{"compound": "cubic BaTiO3", "space_group": "No. 221", "method": "PW91", "calculated band gap [eV]": 1.71, "experimental value": "band gap = 3.41 eV (thermal gap from high-temperature equilibrium conductivity (above 600 C), conductivity minimum vs PO2)"}
{"compound": "FeNi3B2", "space_group": "No. 42", "method": "PBEsol", "remark": "not the ground state", "net spin moment [μB per atom]": 0.30}
{"compound": "Co2GeSi(100) slab", "space_group": "No. 12", "system": "d_slab = 17.3 Å", "method": "r2SCAN", "mean density of states in a window of roughly ±0.2 eV centred on E_F [states/eV per atom]": 0.550}
{"compound": "In2AlAs3", "space_group": "No. 119", "system": "Te-for-As substitution (Te_As) (next to 2 Al and 2 In), 16.7% Te doping", "method": "r2SCAN", "lattice parameter c [Å]": 18.29, "average distance from the dopant site to its 4 nearest neighbors [Å]": 2.853, "lattice volume change on a per-atom basis [%]": 6.562}
{"compound": "NiAs-type SnCu(10-10) slab", "system": "d_slab = 7.1 Å", "method": "PBEsol", "mean NN distance [Å]": 2.538, "distance between the top and bottom atomic planes of the slab [Å]": 5.367, "smallest interatomic separation [Å]": 2.477}
{"compound": "BP", "space_group": "No. 194", "system": "two-dimensional (2D) nanosheet, 3-layer-thick film", "method": "LDA", "EA [eV]": 5.32}
{"compound": "Sb2SeTe2", "space_group": "No. 160", "system": "two-dimensional (2D) nanosheet, 2-layer-thick film", "method": "r2SCAN+D4", "remark": "doubtful", "EA [eV]": 4.86}
{"compound": "Ni2PAs(11-20) slab", "space_group": "No. 187", "system": "d_slab = 3.5 Å", "method": "LDA", "mean density of states in a window of roughly ±0.2 eV centred on E_F [states/eV per atom]": 0.484}
{"compound": "InGa2P3", "space_group": "No. 36", "method": "r2SCAN", "calculated direct gap E_g,dir [eV]": 1.508}
{"compound": "baddeleyite TiO2(001) slab", "system": "d_slab = 7.5 Å", "method": "PBE", "surface energy σ [J m⁻²]": 0.52, "experimental value": "TiO2 (rutile, P42/mnm): mean surface energy = 2.2 J/m² (anhydrous surface)"}
{"compound": "PbSnS2(11-20) slab", "space_group": "No. 166", "system": "d_slab = 4.2 Å", "method": "HSEsol", "ionization potential [eV]": 5.27}
{"compound": "ScAlIn2O6", "space_group": "No. 146", "method": "PBEsol", "lattice parameter a [Å]": 5.289, "lattice parameter c [Å]": 14.00}
{"compound": "Sc5Cl8", "space_group": "No. 12", "system": "two-dimensional (2D) nanosheet, 2-layer-thick film", "method": "r2SCAN+rVV10", "mean density of states in a window of roughly ±0.2 eV centred on E_F [states/eV per atom]": 0.410}
{"compound": "CdZnSe2(010) slab", "space_group": "No. 26", "system": "d_slab = 21.6 Å", "method": "PBEsol", "ionization potential [eV]": 5.58}
{"compound": "ZrRuP", "space_group": "No. 157", "system": "neutral P antisite on the Ru site (P_Ru), relative to the pure elements, supercell of 27 atoms", "method": "MACE-MPA-0 (machine-learned potential)", "formation energy E_f [eV]": 1.25}
{"compound": "TaTi3Si4", "space_group": "No. 47", "method": "PET-OMat-S (machine-learned potential)", "Voigt–Reuss–Hill shear modulus [GPa]": 52.59, "Young's modulus (Voigt–Reuss–Hill average) [GPa]": 140.3, "Poisson's ratio (Hill)": 0.334}
{"compound": "WMoSe4", "space_group": "No. 12", "system": "two-dimensional (2D) nanosheet, 2-layer-thick film", "method": "HSE06@PBE", "calculated direct gap E_g,dir [eV]": 1.795, "experimental value": "bulk WMoSe4 (alloy, P63/mmc): smallest direct gap = 1.56 eV (optical absorption at room temperature)"}
{"compound": "TiNiSi2", "space_group": "Pmmn", "method": "PBEsol", "mean density of states in a window of roughly ±0.2 eV centred on E_F [states/eV per atom]": 0.342}
{"compound": "VTiO4(100) slab", "space_group": "No. 65", "system": "d_slab = 13.0 Å", "method": "PBE", "E_vac − E_F [eV]": 5.68}
{"compound": "TiC2O6", "space_group": "No. 21", "method": "PBE", "m_e* [mₑ]": 1.95}
{"compound": "Cd3HgZnTe5", "space_group": "No. 8", "method": "PBE", "calculated direct gap E_g,dir [eV]": 0.482}
{"compound": "BiSbSTe2", "system": "As-for-Te substitution (As_Te) (next to 3 Sb) in a sheet, 12.5% As doping", "method": "HSE06", "calculated energy of the lowest unoccupied state relative to the highest occupied state [eV]": 0.000}
{"compound": "Bi2Te3", "space_group": "No. 166", "system": "two-dimensional (2D) nanosheet, 2-layer-thick film", "method": "vdW-DF-cx", "ionization potential [eV]": 5.08, "experimental value": "Bi2Te3 (R-3m): ionisation energy = 5.3 eV (photoemission threshold)"}
{"compound": "Zr4AgCu(100) slab", "space_group": "No. 12", "system": "d_slab = 5.7 Å", "method": "PBEsol", "mean density of states in a window of roughly ±0.2 eV centred on E_F [states/eV per atom]": 1.962}
{"compound": "alpha-AgF2", "space_group": "Pbca", "system": "sheet, 2 layers", "method": "PBE+D3(BJ)", "mean NN distance [Å]": 2.082, "thickness between the outermost atoms [Å]": 4.505, "average spacing between neighboring layers [Å]": 3.055}
{"compound": "In4P3As", "space_group": "No. 160", "system": "Sn-for-In substitution (Sn_In) (site 3 of 4), on 1 of 16 sublattice sites", "method": "PBEsol", "energy of substitution [eV]": 0.87}
{"compound": "In2AlGaP2As2", "space_group": "No. 42", "system": "Sn-for-Al substitution (Sn_Al), on 1 of 4 sublattice sites", "method": "r2SCAN", "lattice parameter a [Å]": 8.209, "lattice constant b [Å]": 8.272, "lattice parameter c [Å]": 11.66, "average distance from the dopant site to its 4 nearest neighbors [Å]": 2.632, "lattice volume change on a per-atom basis [%]": 2.380}
{"compound": "NiSi", "space_group": "Pmmn", "system": "(110) surface, 11.0 Å film", "method": "PBEsol", "mean density of states in a window of roughly ±0.2 eV centred on E_F [states/eV per atom]": 0.227}
{"compound": "MgGeO3 ilmenite", "system": "Ga-for-Mg substitution (Ga_Mg), on 1 of 8 sublattice sites", "method": "r2SCAN", "energy of substitution [eV]": 4.94}
{"compound": "WGe2(100) slab", "space_group": "No. 139", "system": "d_slab = 5.0 Å", "method": "r2SCAN", "mean density of states in a window of roughly ±0.2 eV centred on E_F [states/eV per atom]": 0.472}
{"compound": "HfNb3C2N2", "space_group": "P-6m2", "system": "O substituting for N, 1 in 8", "method": "PBE", "lattice parameter a [Å]": 3.088, "lattice parameter c [Å]": 10.92, "average distance from the dopant site to its 6 nearest neighbors [Å]": 2.301, "lattice volume change on a per-atom basis [%]": 0.210}
{"compound": "PbScAlSnO6", "space_group": "No. 146", "method": "LDA", "reciprocal of the direction-averaged inverse hole effective mass [mₑ]": 1.825}